DFT results

CdLi2SiSe4 (No. 82) (-1.2% (001) biaxial strain) was studied in PBEsol, where its energy relative to the unstrained cell equals 0.761 meV/atom and its mean in-plane stress, positive in tension equals -0.402 GPa.
Within PET-OMAD-S (machine-learned potential), La2PtAlPb2 (Imm2) is found to have a volume of 27 Å³/atom.
Within PBE, SbMoN (No. 129) is found to have a density of states within about 0.2 eV of the Fermi level of 0.326 states/eV per atom.
GaAlO3 (R3m) (-0.8% biaxial strain in the (11-20) plane) was studied in WC, where its hole mass (harmonic mean over directions) equals 0.777 m_e.
Mg2AsO5 (No. 58) (ε_[010] = -2%, uniaxial) was studied in PBEsol, where its volume equals 13 Å³/atom.
Within GW (G0W0 from PBE), ScGe2SbSe5 (No. 156) is found to have a calculated band gap of 0.9 eV.
Measurements on unstrained MnPSe3 (rhombohedral van der Waals layered, R-3) find a band gap of 2.27 eV (optical absorption). manganese phosphorus triselenide (No. 12) (in the unit cell of MnPS3) was studied in r²SCAN0 (remark: doubtful: the step to a band edge, which was taken from another method's bands, may not hold here), where its calculated band gap equals 2.5 eV.
PdCoAl4 (R-3m) (at 10 GPa) was studied in r2SCAN, where its density of states within about 0.2 eV of the Fermi level equals 0.424 states/eV per atom.
GeSiO4 (No. 119) was studied in PBEsol, where its density equals 4.710 g/cm³, its mean distance to the nearest neighbour equals 1.802 Å, its lattice constant a equals 3.621 Å, its lattice constant c equals 8.857 Å and its mean distance from the Ge site to its 6 nearest neighbours equals 1.878 Å.
Ni2AgSbO4 (No. 129) was studied in PBE+U, where its formation energy equals -1.1 eV/atom.
Within LDA, ZnMgNBr (No. 160) (at 0.5 gigapascals) is found to have a volume of 14 Å³/atom.
Al2ScYN4 (No. 166) was studied in WC, where its hole mass (harmonic mean over directions) equals 0.454 m_e.
Within PBE, Sn4CuPd3 (No. 164) (in the unit cell of Au3CuSn4) (remark: without LO-TO splitting) is found to have a highest zone-center phonon frequency of 185 cm-1.
Co7PtGe7Si (No. 8) (-1% (010) biaxial strain) was studied in PBEsol, where its energy relative to the unstrained cell equals 1.601 meV/atom and its mean in-plane stress, positive in tension equals -1.845 GPa.
HfZnO3 (No. 161) was studied in PBE, where its volume equals 12 Å³/atom.
In the lab, unstrained ZrO2 (tetragonal, P42/nmc) shows a band gap of 5.8 eV. Within GLLB-SC, t-zirconium oxide (ε_[110] = -2%, uniaxial) is found to have a calculated band gap of 7.2 eV.
Within PBEsol, AlW7 (Cmmm) is found to have an elastic Debye temperature of 368.0 K.
Within SevenNet-0 (machine-learned potential), Ge11C (Cm) (remark: without LO-TO splitting) is found to have a highest zone-center phonon frequency of 528 cm-1.
When unstrained Fe0.3333Co0.3333Ni0.3333 (alloy, Fm-3m) is measured, the saturation moment per atom is 1.7 μB (5 K, SQUID magnetometry). FeCoNi (P2/m) (+0.8% uniaxial strain along [001]) was studied in PBEsol, where its net magnetic moment equals 1.7 μB/atom.
Within LDA (VWN), NiPd2RuSi4 (No. 6) is found to have a density of states within about 0.2 eV of the Fermi level of 0.264 states/eV per atom.
Cd3SSeTe (Cm) was studied in Stillinger-Weber (force field) (remark: without LO-TO splitting), where its highest zone-center phonon frequency equals 352 cm-1.
Within PBE+D3(BJ), W2MoS5Se (Cm) is found to have a formation energy of -0.9 eV/atom.
AlIn2As3 (No. 156) was studied in PBEsol, where its shear modulus (Hill average) equals 30.16 GPa, its Young's modulus (Hill average) equals 77.64 GPa, its elastic constant C11 equals 106.8 GPa, its elastic constant C12 equals 40.82 GPa and its elastic constant C13 equals 34.17 GPa.
PbCsClBr2 (No. 123) (ε_[100] = -3%, uniaxial) was studied in PBE, where its lattice constant c equals 12.08 Å, its density equals 4.374 g/cm³, its mean distance to the nearest neighbour equals 3.142 Å, its shortest distance from Br to its first shell of neighbours equals 2.850 Å, its longest distance from Br to its first shell of neighbours equals 3.041 Å and its mean transverse strain equals 0.433 %.